Computed values

crystal & symmetry & system & theory & remark & result & experimental value \\
\hline
Cs2CdPbBr6 & P4/mmm, #123 & m/n superlattice, m = 2, n = 2 & DFT (r2SCAN) & - & formation energy -1.6 eV per atom & - \\
Cs2IBr & P4/mmm & 1 + 1 superlattice & DFT-LDA & - & electron effective mass 0.29 electron masses & - \\
KNaLi2Cl2I2 & R3m, #160 & m/n superlattice, m = 1, n = 1 & PBEsol0 & - & calculated band gap 5.0 eV & - \\
CrFeCN & P3m1, #156 & m/n superlattice, m = 4, n = 4 & BLYP & - & magnetic moment 0.8 μB per atom & - \\
GaS & - & 2D form, parallel-stacked bilayer, S on top of S & PBE+D3(BJ) & - & ionization energy 6.1 eV & - \\
YScIn & P3m1, #156 & m/n superlattice, m = 2, n = 2 & LAK & doubtful: it includes the strain energy of another functional's geometry & formation energy -0.4 eV per atom & - \\
Hf2PtGa & Pmmm, #47 & - & MACE-MPA-0 (machine-learned potential) & - & formation energy -0.7 eV per atom & - \\
InGaN2 & I-42d, #122 & - & HSE06@PBE & - & calculated band gap 1.3 eV & In0.5Ga0.5N (alloy, wurtzite, P63mc): band gap 1.75 eV (film, 295 K, optical absorption) \\
SnSSe & - & 2D form, bilayer, parallel stacking, Se over S & PET-OMat-S+D3(BJ) (machine-learned potential) & - & binding energy of the two layers 0.199 J/m² & - \\
Nb2Mo3W3 & R-3m, #166 & m/n superlattice, m = 1, n = 1 & PET-OMat-S (machine-learned potential) & - & volume 16 Å³ per atom & - \\
CoPtSi2 & P4mm, #99 & - & DFT (r2SCAN) & doubtful & density of states within about 0.4 eV of the Fermi level 0.450 states/eV per atom & - \\
ZrTiTa2W2 & Pmma, #51 & m/n superlattice, m = 1, n = 1 & EAM (force field) & - & volume 19 Å³ per atom & - \\
W2N & R-3m, #166 & - & DFT-LDA & - & density of states within about 0.4 eV of the Fermi level 0.539 states/eV per atom & - \\
Ba2Sr2TeSe3 & P4/mmm, #123 & m/n superlattice, m = 1, n = 1 & DFT (PBE) & - & electron effective mass 0.39 electron masses & - \\
GaAlBiSb & P3m1, #156 & m/n superlattice, m = 3, n = 3 & PET-OMat-S (machine-learned potential) & - & volume 32 Å³ per atom & - \\
AlSb & - & - & MS2 & - & volume 29 Å³ per atom & volume 28.86 Å³/atom (diffraction) \\